{"formula": "EuCo2P2", "sg": "I4/mmm", "case": "Ru substituting for Co, 1 in 10", "xc": "BEEF-vdW", "density of states within about 0.4 eV of the Fermi level [states/eV per atom]": 1.305, "spin polarisation near the Fermi level [%]": 60.82, "net spin moment of the cell [μB]": 39.17, "largest spin moment on one atom [μB]": 6.470}
{"formula": "RhAl8", "sg": "#139", "case": "(001) surface, 7.9 Å film", "xc": "HSEsol", "remark": "doubtful: it includes the strain energy of another functional's geometry", "surface energy [J/m²]": 1.23}
{"formula": "NaN3", "sg": "R-3m", "case": "(10-10) surface, 8.4 Å film", "xc": "HSE06", "calculated band gap [eV]": 2.86}
{"formula": "ZnGa8Al2", "sg": "P4/mmm", "case": "neutral Al vacancy, 33-atom cell", "xc": "r2SCAN", "mean outward shift of the defect site's first shell of neighbours [Å]": -0.072, "largest shift of a host atom [Å]": 0.108}
{"formula": "MgLa2GeO6", "sg": "#148", "case": "Mo dopant on a Mg site, 1 in 4", "xc": "DD-r2SCANH", "calculated widest gap near the Fermi level [eV]": 2.825, "calculated gap between filled and empty levels [eV]": 2.818, "net spin moment of the cell [μB]": 2, "largest spin moment on one atom [μB]": 1.307}
{"formula": "Sb2Te3", "sg": "P-3m1", "experiment": "Sb2Te3 (R-3m): volume 31.97 Å³/atom (302 K, diffraction)", "xc": "optB88-vdW", "volume [Å³ per atom]": 35.5}
{"formula": "MnNb2Ge", "sg": "Ama2", "xc": "PET-OMat-S (machine-learned potential)", "formation energy [eV per atom]": -0.19}
{"formula": "Mg2SiO4", "sg": "Fd-3m", "experiment": "a = 8.082 Å (spinel)", "xc": "r2SCAN", "lattice constant a [Å]": 8.062}
{"formula": "MgYAu4Zn2", "sg": "R-3m", "case": "(11-20) surface, 9.0 Å film", "xc": "PBEsol", "density of states within about 0.2 eV of the Fermi level [states/eV per atom]": 0.459}
{"formula": "CsFe2Sb2", "sg": "#139", "xc": "PBEsol+DMFT", "remark": "doubtful: the cells may differ in a second way, such as a distortion that only some of them made, so their differences needn't come from the stated change", "largest lasting moment of a d shell in the paramagnet [μB]": 1.792, "largest instantaneous moment of a d shell [μB]": 2.322}
{"formula": "CoCuSn4", "sg": "#166", "case": "(11-20) surface, 8.8 Å film", "xc": "WC", "remark": "doubtful", "density of states within about 0.2 eV of the Fermi level [states/eV per atom]": 0.419}
{"formula": "Al2SnI2Br4", "sg": "#1", "xc": "HSE06+D3", "mean distance from Br to its nearest neighbour [Å]": 2.349}
{"formula": "Hf2CSb", "sg": "#194", "case": "neutral C vacancy, 32-atom cell, from the pure elements", "xc": "MS0", "remark": "doubtful: it includes the strain energy of another functional's geometry", "formation energy [eV]": 2.89}
{"formula": "alpha-Sn", "sg": "#227", "case": "substitutional Ti, 1 in 32", "xc": "optB88-vdW", "density of states within about 0.4 eV of the Fermi level [states/eV per atom]": 0.234}
{"formula": "Hf4FePt", "sg": "#124", "case": "neutral O in an interstitial position, 24-atom cell, from the pure elements", "xc": "r2SCAN+rVV10", "formation energy [eV]": -4.67}
{"formula": "La4SnSe3", "sg": "#139", "case": "(100) surface, 6.1 Å film", "xc": "PBEsol", "work function [eV]": 3.05}